Calculated properties

formula  space group  system  theory  remark  cell volume per atom [Å^3/atom]  measured
tetragonal BeGa2SiN4  I-42m, tetragonal  -  GGA-PBEsol  -  10  -
rhombohedral BaPd4O8  R-3m, rhombohedral  -  MACE-MPA-0 (machine-learned potential)  -  16  -
tetragonal CaAg2Se4  I41/a, tetragonal  at p = 2 GPa  PET-MAD-S 1.6 (machine-learned potential)  doubtful: it relaxed to a cell whose proportions differ from the given one's by over 8%  24  -
rhombohedral CuAl2Se4  R-3m, rhombohedral  -  rev-vdW-DF2  -  23  -
Ta6CrMo5  Immm  -1.5% biaxial strain in the (010) plane  CHGNet 0.3.0 (machine-learned potential)  -  16  -
α-AgGaO2  R-3m  -  CHGNet 0.3.0 (machine-learned potential)  -  13  AgGaO2 (Pna21): volume = 13.59 Å³/atom (293 K, diffraction)
rhombohedral ordered Hg0.25Cd0.75S  R3m, rhombohedral  -  PET-OMat-S (machine-learned potential)  -  26  -
orthorhombic TiNi5  Cmmm, orthorhombic  (001) plane strained biaxially by -1.5%  MEAM (force field)  -  11  -